Relaxed structures from a DFT study of interstitial Mo in GeSe2 (I-42d)

They can include metastable forms and reference structures, such as a clean host or a free molecule. Learned potentials proposed many of the starting structures, and made any amorphous part.

A periodic cell (Ge16MoSe32, charge -4), relaxed in r2SCAN+rVV10 with forces of up to 0.14 eV/Å left:
49
Lattice="-11.5864 0 0 0 -11.5864 0 -5.7932 -5.7932 9.6418" pbc="T T T"
Ge -5.67 -11.512 0.299
Se -4.129 -3.946 0.84
Se -10.334 -4.35 1.039
Se -10.147 -10.134 1.114
Se -1.448 -1.433 1.063
Se -1.509 -7.362 1.163
Se -7.064 -1.478 1.395
Se -7.06 -7.444 1.576
Se -4.412 -10.147 1.68
Mo -5.768 -5.256 2.301
Ge -11.654 -2.888 2.336
Ge -11.679 -8.837 2.409
Ge -5.739 -2.758 3.03
Se -8.039 -5.056 3.226
Ge -5.912 -8.828 3.252
Se -10.128 -13.129 3.537
Se -3.856 -12.914 3.521
Se -10.318 -7.32 3.58
Se -12.962 -4.365 3.65
Se -12.882 -10.305 3.746
Se -4.239 -6.15 3.675
Se -7.766 -10.429 3.762
Ge -8.664 -3.197 4.519
Ge -2.921 -8.591 4.598
Ge -14.296 -14.414 4.905
Ge -8.995 -8.809 4.907
Se -6.761 -13.635 5.159
Se -4.257 -10.14 6.046
Se -7.374 -7.343 5.971
Se -12.925 -7.236 6.112
Se -10.108 -4.237 6.106
Se -12.91 -12.994 6.187
Se -4.098 -4.137 6.331
Se -10.355 -9.921 6.423
Ge -8.702 -11.763 6.776
Ge -8.704 -5.797 7.187
Ge -14.495 -11.579 7.298
Ge -14.237 -5.766 7.321
Se -7.195 -15.958 8.34
Se -7.366 -10.265 8.277
Se -10.174 -13.12 8.358
Se -15.844 -7.201 8.36
Se -15.99 -13.073 8.46
Se -10.086 -7.115 8.534
Se -13.081 -10.231 8.633
Se -12.939 -15.91 8.699
Ge -5.969 -11.626 9.51
Ge -11.226 -11.49 9.542
Ge -17.323 -5.809 9.552

A periodic cell (Ge16MoSe32, charge -4), relaxed in r2SCAN+rVV10 with forces of up to 0.11 eV/Å left:
49
Lattice="-11.5864 0 0 0 -11.5864 0 -5.7932 -5.7932 9.6418" pbc="T T T"
Ge -5.769 -11.487 0.021
Ge -5.783 -5.976 0.049
Se -1.701 -7.291 0.908
Se -1.271 -1.402 0.998
Se -4.231 -10.142 1.126
Se -4.358 -4.399 1.092
Se -7.234 -1.435 1.142
Se -10.258 -10 1.219
Se -10.215 -4.316 1.163
Se -7.066 -7.367 1.404
Ge -11.91 -8.657 2.299
Ge -5.824 -2.92 2.324
Ge -11.502 -2.752 2.406
Ge -5.255 -8.491 2.66
Se -4.283 -12.952 3.288
Se -13.247 -4.217 3.408
Se -13.09 -10.277 3.528
Se -10.753 -6.928 3.466
Se -7.159 -4.292 3.637
Se -10.026 -13.065 3.663
Se -6.721 -10.042 3.823
Ge -8.678 -8.699 4.385
Se -3.249 -6.911 4.374
Ge -3.012 -14.291 4.742
Mo -12.501 -6.17 5.032
Ge -8.669 -14.605 5.133
Ge -14.173 -8.987 5.253
Se -7.168 -12.747 5.783
Se -10.061 -10.086 5.905
Se -7.427 -7.226 5.906
Se -13.031 -13.005 5.99
Se -4.386 -10.414 6.074
Se -10.838 -4.706 6.066
Se -4.396 -3.909 6.153
Se -12.505 -7.978 6.639
Ge -14.148 -5.318 6.955
Ge -8.688 -11.548 7.096
Ge -8.922 -5.851 7.115
Ge -14.559 -11.779 7.351
Se -7.3 -15.954 8.202
Se -15.633 -6.915 8.159
Se -10.166 -13.08 8.265
Se -7.304 -10.093 8.402
Se -16.036 -13.136 8.621
Se -13.173 -10.371 8.637
Se -10.074 -7.279 8.633
Se -13.116 -15.711 8.798
Ge -5.675 -5.682 9.386
Ge -5.916 -11.556 9.625

A periodic cell (Ge16MoSe32, charge -4), relaxed in r2SCAN+rVV10 with forces of up to 0.13 eV/Å left:
49
Lattice="-11.5864 0 0 0 -11.5864 0 -5.7932 -5.7932 9.6418" pbc="T T T"
Ge -11.087 -5.91 0.166
Se -4.206 -4.679 0.596
Se -7.272 -1.436 0.892
Se -10.277 -10.137 1.126
Se -1.443 -7.138 1.206
Se -1.629 -1.369 1.239
Se -4.431 -10.203 1.32
Se -7.333 -7.201 1.531
Se -9.904 -3.972 1.961
Ge -5.426 -2.664 1.982
Ge -11.7 -8.663 2.365
Ge -5.912 -8.801 2.531
Ge -11.693 -2.621 2.597
Se -13.043 -10.115 3.644
Se -4.399 -7.344 3.646
Se -13.323 -4.088 3.552
Se -10.202 -7.339 3.669
Se -6.481 -4.003 3.732
Se -4.657 -12.662 3.816
Se -7.346 -10.234 3.765
Se -10.551 -12.677 3.937
Ge -8.86 -2.882 4.207
Ge -14.519 -14.158 4.919
Ge -14.47 -8.691 4.901
Ge -8.801 -8.766 4.977
Mo -5.347 -14.295 5.56
Se -10.152 -4.344 5.779
Se -7.469 -13.208 5.946
Se -12.941 -12.676 5.851
Se -7.277 -7.189 5.924
Se -4.429 -5.044 5.856
Se -4.388 -10.092 6.059
Se -13.09 -7.348 6.257
Se -10.038 -10.166 6.367
Ge -8.724 -5.673 7.051
Ge -14.599 -11.708 7.189
Ge -14.562 -5.878 7.521
Se -16.02 -13.48 7.881
Ge -8.626 -11.482 8.047
Se -12.99 -15.745 8.25
Se -10.673 -13.549 8.25
Se -10.149 -7.09 8.338
Se -7.269 -15.891 8.353
Se -6.626 -10.046 8.618
Se -16.107 -7.428 8.626
Se -13.355 -10.418 8.722
Ge -11.642 -17.235 9.516
Ge -11.694 -11.974 9.554
Ge -5.946 -5.841 9.624

A periodic cell (Ge16MoSe32, charge -1, net moment 1 μB), relaxed in r2SCAN+rVV10 with forces of up to 0.16 eV/Å left:
49
Lattice="-11.5864 0 0 0 -11.5864 0 -5.7932 -5.7932 9.6418" pbc="T T T"
Ge -5.547 -11.555 0.054
Mo -2.231 -2.402 0.441
Se -1.451 -7.3 1.033
Se -10.527 -10.556 1.054
Se -4.183 -9.929 1.147
Se -7.019 -7.019 1.196
Se -10.151 -4.57 1.314
Se -6.982 -1.447 1.254
Se -3.914 -4.228 1.357
Ge -11.979 -3.153 2.08
Se -2.503 -12.531 2.205
Ge -11.566 -8.779 2.196
Ge -5.665 -8.563 2.383
Ge -5.657 -2.928 2.516
Se -9.977 -7.334 3.237
Se -10.353 -13.188 3.265
Se -7.105 -10.119 3.454
Se -7.238 -4.338 3.569
Se -4.237 -7.147 3.664
Se -12.866 -9.972 3.766
Se -12.973 -4.466 3.903
Se -4.49 -13.145 4.072
Ge -8.643 -8.722 4.599
Ge -8.86 -2.848 4.587
Ge -14.375 -8.568 4.896
Ge -14.356 -14.584 5.044
Se -7.353 -12.997 5.827
Se -7.227 -7.256 5.797
Se -10.18 -4.434 5.793
Se -10.102 -10.078 5.88
Se -4.209 -10.133 5.997
Se -12.905 -13.028 6.111
Se -12.949 -7.212 6.181
Se -4.255 -4.362 6.286
Ge -8.643 -5.765 7.003
Ge -8.613 -11.43 7.112
Ge -14.354 -11.55 7.258
Ge -14.419 -5.842 7.453
Se -7.131 -16.056 8.19
Se -15.929 -13.028 8.258
Se -7.015 -9.988 8.316
Se -10.009 -12.855 8.373
Se -12.976 -10.052 8.495
Se -15.82 -7.357 8.534
Se -9.871 -7.31 8.452
Se -12.906 -15.965 8.586
Ge -6.27 -6.342 9.475
Ge -17.299 -11.638 9.585
Ge -11.348 -11.373 9.637

A periodic cell (Ge16MoSe32, charge +3, net moment 3 μB), relaxed in HSE06:
49
Lattice="-11.5864 0 0 0 -11.5864 0 -5.7932 -5.7932 9.6418" pbc="T T T"
Ge -5.974 -11.372 0.151
Ge -11.404 -6.014 0.173
Se -4.197 -4.249 0.961
Se -1.593 -1.54 0.975
Se -10.137 -4.299 1.138
Se -7.242 -1.49 1.128
Se -10.238 -10.22 1.317
Se -7.147 -7.167 1.284
Se -4.413 -10.146 1.387
Se -1.378 -7.252 1.402
Ge -11.689 -2.978 2.311
Ge -5.68 -2.809 2.291
Ge -11.577 -8.745 2.595
Ge -5.798 -8.627 2.558
Se -10.214 -13.05 3.391
Se -7.149 -4.322 3.373
Se -4.29 -13.011 3.573
Se -13.105 -4.372 3.558
Se -12.994 -10.148 3.819
Se -7.249 -10.086 3.767
Se -10.123 -7.268 3.788
Se -4.356 -7.245 3.78
Ge -8.67 -2.889 4.492
Ge -2.898 -2.9 4.801
Ge -14.495 -8.705 4.955
Ge -8.679 -8.677 4.977
Se -7.283 -13.025 5.73
Se -10.065 -4.321 5.735
Se -13.036 -13.068 6.001
Se -4.355 -4.315 5.994
Se -4.327 -10.204 6.106
Se -13.09 -7.225 6.134
Se -9.981 -9.933 6.614
Se -7.368 -7.446 6.619
Ge -8.681 -11.889 7.205
Ge -8.683 -5.494 7.198
Ge -14.472 -11.68 7.256
Ge -14.512 -5.704 7.252
Se -6.972 -10.56 8.236
Se -10.398 -6.826 8.213
Se -13.006 -10.237 8.435
Se -13.118 -15.79 8.467
Se -7.268 -15.746 8.483
Se -15.829 -13.184 8.508
Se -10.103 -13.217 8.495
Se -15.959 -7.128 8.469
Mo -8.684 -8.691 8.648
Ge -5.867 -17.296 9.596
Ge -11.521 -11.656 9.573

A periodic cell (Ge16MoSe32, charge +2, net moment 2 μB), relaxed in HSE06 with forces of up to 0.11 eV/Å left:
49
Lattice="-11.5864 0 0 0 -11.5864 0 -5.7932 -5.7932 9.6418" pbc="T T T"
Ge -5.947 -11.384 0.142
Ge -11.418 -6.004 0.156
Se -4.177 -4.219 0.952
Se -1.622 -1.565 0.962
Se -10.165 -4.307 1.171
Se -7.215 -1.473 1.174
Se -10.228 -10.197 1.291
Se -7.165 -7.186 1.262
Se -4.397 -10.13 1.366
Se -1.384 -7.254 1.377
Ge -11.714 -2.954 2.318
Ge -5.657 -2.825 2.31
Ge -5.809 -8.636 2.532
Ge -11.566 -8.733 2.571
Se -10.22 -13.047 3.411
Se -7.143 -4.329 3.394
Se -4.284 -13.012 3.597
Se -13.102 -4.37 3.574
Se -7.255 -10.105 3.705
Se -12.996 -10.146 3.776
Se -10.123 -7.264 3.756
Se -4.372 -7.247 3.758
Ge -8.673 -2.893 4.508
Ge -2.892 -2.899 4.814
Ge -14.495 -8.704 4.915
Ge -8.672 -8.687 4.956
Se -7.296 -13.022 5.738
Se -10.06 -4.333 5.746
Se -13.037 -13.063 6.017
Se -4.351 -4.316 6.004
Se -4.316 -10.198 6.08
Se -13.104 -7.223 6.105
Se -9.954 -9.9 6.646
Se -7.398 -7.485 6.66
Ge -8.679 -11.85 7.218
Ge -8.689 -5.536 7.213
Ge -14.47 -11.663 7.261
Ge -14.511 -5.713 7.259
Se -6.937 -10.541 8.217
Se -10.432 -6.856 8.199
Se -13.024 -10.218 8.444
Se -13.118 -15.807 8.475
Se -7.261 -15.786 8.483
Se -15.82 -13.171 8.507
Se -10.109 -13.171 8.5
Se -15.935 -7.145 8.478
Mo -8.682 -8.698 8.683
Ge -5.865 -17.333 9.621
Ge -11.525 -11.616 9.609

A periodic cell (Ge16MoSe32, charge +1, net moment 1 μB), relaxed in HSE06 with forces of up to 0.12 eV/Å left:
49
Lattice="-11.5864 0 0 0 -11.5864 0 -5.7932 -5.7932 9.6418" pbc="T T T"
Ge -0.112 -11.535 0.03
Ge -5.879 -11.366 0.122
Ge -11.48 -5.984 0.115
Se -4.143 -4.231 0.911
Se -1.702 -1.557 0.959
Se -10.218 -4.301 1.149
Se -7.129 -7.204 1.234
Se -7.173 -1.449 1.164
Se -10.252 -10.181 1.325
Se -4.357 -10.126 1.404
Se -1.41 -7.255 1.372
Ge -11.739 -2.909 2.299
Ge -5.648 -2.87 2.259
Ge -5.792 -8.64 2.539
Ge -11.579 -8.698 2.59
Se -7.155 -4.377 3.31
Se -10.189 -13.061 3.422
Se -4.298 -13.062 3.586
Se -13.08 -4.373 3.58
Se -7.271 -10.088 3.688
Se -13.001 -10.116 3.811
Se -10.127 -7.235 3.758
Se -4.399 -7.234 3.801
Ge -8.634 -2.928 4.479
Ge -2.895 -2.928 4.81
Ge -14.513 -8.687 4.95
Ge -8.666 -8.659 4.976
Se -7.243 -13.074 5.693
Se -10.03 -4.339 5.742
Se -13.061 -13.058 5.999
Se -4.347 -4.329 6.028
Se -4.334 -10.198 6.1
Se -13.116 -7.232 6.163
Se -9.907 -9.85 6.702
Se -7.356 -7.465 6.666
Ge -8.656 -11.877 7.157
Ge -8.686 -5.557 7.228
Ge -14.485 -11.672 7.271
Ge -14.51 -5.702 7.316
Se -6.993 -10.49 8.224
Se -10.441 -6.887 8.175
Se -10.144 -13.217 8.398
Se -13.023 -10.238 8.449
Se -13.138 -15.781 8.535
Se -7.272 -15.783 8.491
Se -15.822 -13.172 8.533
Se -15.944 -7.126 8.53
Mo -8.64 -8.676 8.666
Ge -11.483 -11.644 9.564

A periodic cell (Ge16MoSe32), relaxed in HSE06 with forces of up to 0.11 eV/Å left:
49
Lattice="-11.5864 0 0 0 -11.5864 0 -5.7932 -5.7932 9.6418" pbc="T T T"
Ge -0.143 -11.492 0.007
Ge -5.844 -11.412 0.103
Ge -11.524 -5.987 0.086
Se -4.063 -4.264 0.898
Se -1.735 -1.557 0.917
Se -10.241 -4.321 1.143
Se -7.119 -7.218 1.248
Se -7.147 -1.482 1.155
Se -10.257 -10.151 1.309
Se -4.352 -10.141 1.41
Se -1.421 -7.252 1.401
Ge -5.63 -2.93 2.25
Ge -11.747 -2.887 2.258
Ge -5.791 -8.662 2.547
Ge -11.568 -8.679 2.603
Se -10.19 -13.028 3.346
Se -7.204 -4.393 3.311
Se -4.327 -13.072 3.601
Se -13.079 -4.341 3.566
Se -7.275 -10.091 3.702
Se -12.974 -10.11 3.835
Se -4.395 -7.254 3.815
Se -10.114 -7.229 3.781
Ge -8.659 -2.901 4.439
Ge -2.896 -2.911 4.807
Ge -14.496 -8.692 4.971
Ge -8.668 -8.668 5.026
Se -7.253 -13.062 5.64
Se -10.079 -4.234 5.73
Se -13.056 -13.063 6.01
Se -4.33 -4.334 6.022
Se -4.32 -10.197 6.124
Se -13.1 -7.228 6.176
Se -9.938 -9.884 6.725
Se -7.396 -7.488 6.751
Ge -8.642 -11.899 7.174
Ge -8.718 -5.494 7.195
Ge -14.475 -11.68 7.296
Ge -14.5 -5.698 7.326
Se -6.98 -10.448 8.187
Se -10.388 -6.937 8.181
Se -7.242 -15.72 8.435
Se -10.175 -13.248 8.383
Se -13.014 -10.252 8.472
Se -15.952 -7.1 8.539
Se -13.12 -15.794 8.553
Se -15.807 -13.182 8.556
Mo -8.674 -8.698 8.677
Ge -11.453 -11.658 9.585

A periodic cell (Ge16MoSe32, charge -1, net moment 1 μB), relaxed in HSE06 with forces of up to 0.14 eV/Å left:
49
Lattice="-11.5864 0 0 0 -11.5864 0 -5.7932 -5.7932 9.6418" pbc="T T T"
Ge -11.532 -6.002 0.031
Ge -5.865 -11.454 0.099
Ge -11.619 -11.339 0.524
Se -4.148 -4.324 0.912
Se -1.96 -1.806 0.957
Se -10.272 -4.347 1.105
Se -9.842 -9.633 1.215
Se -7.202 -7.284 1.195
Se -7.199 -1.496 1.151
Se -4.407 -10.165 1.427
Se -1.346 -7.241 1.43
Ge -11.9 -3.008 2.196
Ge -5.682 -2.937 2.253
Ge -5.811 -8.632 2.542
Ge -11.348 -8.575 2.59
Se -10.315 -13.106 3.247
Se -7.266 -4.419 3.255
Se -4.38 -13.138 3.664
Se -12.867 -10.067 3.677
Se -4.329 -7.226 3.712
Se -13.053 -4.443 3.701
Se -7.216 -10.021 3.846
Se -10.128 -7.114 4.02
Ge -8.747 -2.93 4.378
Ge -2.914 -2.984 4.838
Ge -14.409 -8.679 4.853
Ge -8.654 -8.604 5.095
Se -7.304 -13.054 5.486
Se -10.038 -4.248 5.829
Se -13.066 -13.055 5.951
Se -4.283 -10.149 5.987
Se -13.098 -7.224 6.138
Se -4.358 -4.344 6.1
Se -9.99 -9.959 6.586
Se -7.367 -7.479 6.785
Ge -8.668 -11.959 7.094
Ge -14.479 -11.635 7.197
Ge -8.602 -5.409 7.329
Ge -14.572 -5.786 7.381
Se -7.016 -10.51 8.107
Se -10.349 -6.903 8.17
Se -10.164 -13.276 8.411
Se -15.811 -13.136 8.436
Se -13.003 -10.268 8.439
Se -13.082 -15.858 8.472
Se -7.151 -15.667 8.532
Mo -8.754 -8.8 8.628
Se -15.991 -7.014 8.723
Ge -11.502 -11.712 9.579

A periodic cell (Ge16MoSe32, charge -2), relaxed in HSE06 with forces of up to 0.15 eV/Å left:
49
Lattice="-11.5864 0 0 0 -11.5864 0 -5.7932 -5.7932 9.6418" pbc="T T T"
Se -4.436 -4.191 0.831
Se -7.283 -7.319 1.024
Se -10.122 -10.173 1.067
Se -4.534 -10.4 1.241
Se -1.236 -7.182 1.161
Se -10.118 -4.271 1.237
Se -1.434 -1.451 1.214
Se -7.381 -1.434 1.364
Ge -5.893 -8.758 2.291
Ge -11.464 -8.685 2.316
Ge -5.795 -2.939 2.35
Ge -11.718 -3.021 2.441
Se -13.057 -10.061 3.39
Se -4.391 -7.279 3.362
Se -10.034 -7.147 3.384
Se -13.286 -4.32 3.528
Se -7.3 -4.288 3.646
Se -4.5 -13.159 3.72
Se -10.31 -13.137 3.652
Se -7.293 -10.043 3.68
Ge -2.934 -8.659 4.624
Ge -8.721 -8.505 4.79
Ge -8.726 -14.42 4.872
Ge -14.375 -14.298 5.099
Se -10.275 -10.025 5.652
Se -4.264 -10.225 5.762
Se -13.131 -7.234 5.861
Se -4.396 -4.458 5.862
Se -10.171 -4.388 5.971
Se -7.582 -12.779 6.096
Se -7.276 -7.209 6.1
Se -12.325 -12.136 6.726
Ge -14.615 -5.843 7.096
Ge -8.793 -5.819 7.236
Ge -14.39 -11.165 7.395
Ge -8.987 -11.648 7.786
Mo -11.106 -10.111 7.987
Se -15.799 -12.905 8.245
Se -13.056 -16.085 8.299
Se -7.123 -10.24 8.43
Se -15.955 -7.299 8.402
Se -7.319 -16.015 8.46
Se -10.144 -7.378 8.526
Se -13.356 -9.605 8.825
Se -9.611 -13.611 9.031
Ge -11.481 -12.258 9.151
Ge -17.195 -11.562 9.586
Ge -11.781 -5.969 9.623
Ge -5.811 -5.861 9.599

A periodic cell (Ge16MoSe32, charge -3, net moment 3 μB), relaxed in HSE06:
49
Lattice="-11.5864 0 0 0 -11.5864 0 -5.7932 -5.7932 9.6418" pbc="T T T"
Ge -5.848 -5.782 0.005
Ge -11.632 -5.778 0.402
Se -10.182 -10.136 0.844
Se -1.602 -1.597 0.899
Se -7.042 -1.551 1.004
Se -7.302 -7.245 1.134
Se -4.342 -4.409 1.185
Se -4.326 -10.083 1.318
Se -1.397 -7.427 1.535
Se -10.41 -4.19 1.656
Ge -5.728 -2.93 2.376
Ge -11.492 -9.066 2.463
Ge -5.818 -8.557 2.454
Ge -11.976 -2.607 2.74
Se -9.337 -12.553 3.029
Se -7.269 -10.232 3.317
Se -13.472 -4.36 3.502
Se -12.684 -10.751 3.562
Se -4.454 -13.04 3.711
Se -7.2 -4.257 3.657
Se -10.159 -7.592 3.771
Se -4.783 -7.029 3.851
Ge -2.878 -8.545 4.396
Ge -8.481 -14.069 4.596
Mo -11.236 -12.546 4.622
Ge -8.642 -9.051 4.824
Ge -3.117 -2.998 4.9
Se -10.404 -14.8 5.619
Se -4.329 -10.007 5.934
Se -13.124 -7.145 5.946
Se -10.11 -10.562 6.085
Se -13.262 -13.176 6.237
Se -7.025 -12.991 6.168
Se -7.354 -7.902 6.345
Se -4.451 -4.29 6.324
Ge -8.821 -5.881 6.621
Ge -14.633 -11.393 7.238
Ge -14.477 -5.83 7.272
Ge -8.588 -11.819 7.439
Se -7.302 -16.158 8.106
Se -12.951 -10.114 8.307
Se -10.079 -7.164 8.326
Se -15.934 -7.28 8.438
Se -13.029 -15.969 8.512
Se -10.153 -13.127 8.651
Se -15.898 -12.819 8.675
Se -7.341 -10.281 8.74
Ge -5.951 -5.87 9.486
Ge -11.423 -5.763 9.578

A periodic cell (Ge16MoSe32, charge -4), relaxed in HSE06:
49
Lattice="-11.5864 0 0 0 -11.5864 0 -5.7932 -5.7932 9.6418" pbc="T T T"
Se -4.511 -4.311 0.89
Se -7.283 -7.467 1.031
Se -1.414 -1.283 1.014
Se -4.592 -10.56 1.065
Se -10.137 -4.202 1.185
Se -9.971 -10.155 1.29
Se -1.176 -7.141 1.284
Se -7.46 -1.484 1.392
Ge -5.924 -8.963 2.273
Ge -5.87 -2.983 2.348
Ge -11.73 -2.854 2.316
Ge -11.367 -8.635 2.427
Se -4.43 -7.425 3.284
Se -13.02 -10.066 3.372
Se -13.301 -4.166 3.397
Se -10.023 -7.063 3.547
Se -10.268 -13.056 3.569
Se -4.571 -13.172 3.694
Se -7.342 -4.283 3.69
Se -7.351 -10.001 3.815
Ge -2.96 -8.733 4.599
Ge -8.821 -14.416 4.892
Ge -8.668 -8.342 5.024
Ge -14.428 -14.292 5.064
Se -4.322 -4.608 5.609
Se -10.223 -9.987 5.719
Se -4.303 -10.276 5.753
Se -13.115 -7.335 5.801
Se -10.135 -4.34 6.04
Se -7.634 -12.769 6.095
Se -7.275 -7.005 6.272
Se -12.334 -12.15 6.659
Ge -14.568 -5.882 7.005
Ge -14.4 -11.261 7.35
Ge -9.039 -11.678 7.805
Ge -8.722 -5.535 7.752
Mo -11.22 -10.215 7.99
Se -6.726 -15.597 8.212
Se -15.864 -12.938 8.248
Se -10.528 -7.716 8.153
Se -13.034 -16.181 8.257
Se -7.186 -10.236 8.465
Se -15.892 -7.189 8.455
Se -13.457 -9.697 8.81
Se -9.544 -13.648 9.123
Ge -11.406 -12.284 9.336
Ge -17.277 -17.175 9.549
Ge -11.825 -6.258 9.479
Ge -17.221 -11.542 9.594

A periodic cell (Ge16MoSe32, charge +4), relaxed in HSE06:
49
Lattice="-11.5864 0 0 0 -11.5864 0 -5.7932 -5.7932 9.6418" pbc="T T T"
Ge -5.752 -11.577 0.013
Ge -11.6 -0.153 0.091
Se -1.463 -6.936 0.965
Se -10.253 -10.132 1.185
Se -4.316 -10.112 1.17
Se -7.155 -7.135 1.194
Se -10.453 -4.393 1.24
Mo -1.051 -4.358 1.225
Se -4.241 -4.329 1.19
Se -7.152 -1.516 1.182
Se -1.446 -1.743 1.44
Ge -5.752 -8.667 2.349
Ge -11.61 -8.541 2.294
Ge -5.712 -2.891 2.409
Se -9.716 -13.066 3.427
Se -13.083 -9.965 3.436
Se -7.291 -10.047 3.498
Se -10.168 -7.103 3.469
Ge -11.987 -13.606 3.624
Se -4.362 -7.203 3.585
Se -4.294 -13.107 3.691
Se -7.055 -4.373 3.689
Se -12.799 -4.296 3.801
Ge -8.703 -8.566 4.659
Ge -2.919 -8.618 4.765
Ge -3.097 -3.12 4.9
Ge -8.52 -2.975 4.875
Se -4.262 -10.227 5.889
Se -10.22 -9.947 5.862
Se -13.033 -13.253 5.961
Se -7.268 -7.217 5.952
Se -7.232 -12.783 6.087
Se -13.092 -7.27 6.068
Se -10.034 -4.244 6.112
Se -4.446 -4.523 6.155
Ge -14.317 -11.462 7.139
Ge -8.878 -11.332 7.143
Ge -8.699 -5.859 7.237
Ge -14.511 -5.898 7.364
Se -10.093 -12.928 8.331
Se -7.005 -10.173 8.286
Se -12.871 -10.061 8.343
Ge -6.188 -12.453 8.424
Se -10.182 -7.25 8.397
Se -13.087 -15.997 8.504
Se -7.274 -16.114 8.579
Se -15.487 -12.986 8.562
Se -15.933 -7.381 8.574
Ge -11.513 -11.549 9.61

A periodic cell (Ge16MoSe32, charge -3, net moment 1 μB), relaxed in HSE06:
49
Lattice="-11.5864 0 0 0 -11.5864 0 -5.7932 -5.7932 9.6418" pbc="T T T"
Ge -5.772 -5.778 0.078
Ge -11.65 -5.549 0.349
Se -10.344 -10.112 0.837
Se -1.688 -1.536 0.924
Se -7.002 -1.605 1.098
Se -4.27 -10.181 1.173
Se -7.18 -7.261 1.244
Se -4.264 -4.469 1.324
Se -1.458 -7.129 1.386
Se -10.414 -3.995 1.629
Ge -11.809 -8.996 2.362
Ge -5.706 -8.724 2.419
Ge -5.665 -2.963 2.468
Ge -12.025 -2.516 2.773
Se -9.43 -12.447 3.045
Se -7.276 -10.292 3.264
Se -12.874 -11.002 3.566
Se -10.262 -7.606 3.606
Se -13.426 -4.347 3.585
Se -4.314 -7.356 3.702
Se -7.21 -4.224 3.709
Se -4.397 -13.045 3.78
Ge -8.507 -13.98 4.569
Mo -11.366 -12.432 4.638
Ge -8.706 -9.009 4.655
Ge -14.231 -8.855 4.691
Ge -3.069 -14.581 4.995
Se -10.46 -14.72 5.525
Se -10.122 -10.476 6.04
Se -7.342 -7.736 6.013
Se -13.081 -7.159 6.018
Se -4.276 -10.101 6.055
Se -7.044 -12.956 6.172
Se -13.188 -13.234 6.385
Se -4.454 -4.295 6.361
Ge -8.937 -5.879 6.559
Ge -14.518 -5.863 7.318
Ge -8.578 -11.701 7.397
Ge -14.558 -11.48 7.378
Se -7.366 -16.21 8.023
Se -10.084 -7.302 8.256
Se -12.937 -10.117 8.431
Se -15.977 -7.32 8.449
Se -13.026 -16.065 8.571
Se -10.112 -13.057 8.602
Se -7.33 -10.095 8.586
Se -15.917 -12.766 8.81
Ge -6.011 -5.879 9.444
Ge -11.399 -5.906 9.54

A periodic cell (Ge16MoSe32, charge +3, net moment 3 μB), relaxed in DD-RSH-CAM:
49
Lattice="-11.5864 0 0 0 -11.5864 0 -5.7932 -5.7932 9.6418" pbc="T T T"
Ge -5.98 -11.372 0.153
Ge -11.401 -6.011 0.179
Se -4.208 -4.255 0.971
Se -1.583 -1.534 0.985
Se -10.133 -4.302 1.143
Se -7.242 -1.49 1.132
Se -10.247 -10.222 1.31
Se -7.138 -7.167 1.281
Se -4.421 -10.146 1.385
Se -1.375 -7.255 1.395
Ge -11.685 -2.979 2.312
Ge -5.684 -2.808 2.297
Ge -11.579 -8.747 2.589
Ge -5.796 -8.626 2.558
Se -10.213 -13.054 3.394
Se -7.148 -4.321 3.38
Se -4.29 -13.014 3.572
Se -13.1 -4.365 3.562
Se -12.995 -10.143 3.816
Se -7.243 -10.081 3.771
Se -10.125 -7.276 3.784
Se -4.354 -7.248 3.779
Ge -8.671 -2.889 4.495
Ge -2.899 -2.899 4.8
Ge -14.494 -8.704 4.955
Ge -8.681 -8.679 4.973
Se -7.288 -13.029 5.736
Se -10.061 -4.321 5.738
Se -13.041 -13.07 6.003
Se -4.348 -4.316 5.994
Se -4.324 -10.202 6.104
Se -13.09 -7.224 6.131
Se -9.982 -9.936 6.606
Se -7.374 -7.442 6.611
Ge -8.683 -11.889 7.205
Ge -8.681 -5.489 7.2
Ge -14.472 -11.678 7.253
Ge -14.51 -5.706 7.252
Se -6.971 -10.571 8.238
Se -10.399 -6.813 8.214
Se -13.008 -10.242 8.436
Se -13.123 -15.795 8.47
Se -7.267 -15.738 8.482
Se -15.827 -13.174 8.51
Se -10.102 -13.22 8.491
Se -15.958 -7.126 8.467
Mo -8.685 -8.691 8.648
Ge -5.869 -17.296 9.586
Ge -11.519 -11.658 9.567

A periodic cell (Ge16MoSe32, charge +2, net moment 2 μB), relaxed in DD-RSH-CAM:
49
Lattice="-11.5864 0 0 0 -11.5864 0 -5.7932 -5.7932 9.6418" pbc="T T T"
Ge -5.947 -11.391 0.138
Ge -11.423 -5.994 0.154
Se -4.185 -4.225 0.948
Se -1.608 -1.561 0.962
Se -10.157 -4.305 1.162
Se -7.219 -1.475 1.169
Se -10.23 -10.197 1.293
Se -7.161 -7.186 1.265
Se -4.398 -10.133 1.359
Se -1.38 -7.254 1.375
Ge -11.716 -2.96 2.304
Ge -5.653 -2.825 2.294
Ge -5.805 -8.64 2.529
Ge -11.569 -8.734 2.572
Se -10.222 -13.062 3.4
Se -7.144 -4.31 3.387
Se -4.284 -13.021 3.591
Se -13.104 -4.358 3.577
Se -7.259 -10.094 3.711
Se -13.003 -10.135 3.782
Se -10.122 -7.273 3.759
Se -4.368 -7.254 3.756
Ge -8.676 -2.892 4.512
Ge -14.482 -2.897 4.824
Ge -14.499 -8.702 4.93
Ge -8.674 -8.686 4.966
Se -7.307 -13.015 5.744
Se -10.049 -4.343 5.752
Se -13.033 -13.062 6.019
Se -4.352 -4.319 6.01
Se -4.323 -10.2 6.085
Se -13.092 -7.227 6.106
Se -9.954 -9.902 6.639
Se -7.394 -7.484 6.649
Ge -8.681 -11.839 7.225
Ge -8.687 -5.551 7.217
Ge -14.47 -11.662 7.256
Ge -14.508 -5.72 7.253
Se -6.944 -10.539 8.224
Se -10.427 -6.854 8.207
Se -13.019 -10.224 8.442
Se -13.124 -15.814 8.477
Se -7.263 -15.795 8.481
Se -15.816 -13.161 8.515
Se -10.109 -13.164 8.5
Se -15.941 -7.136 8.478
Mo -8.681 -8.694 8.682
Ge -5.866 -17.331 9.625
Ge -11.525 -11.616 9.61
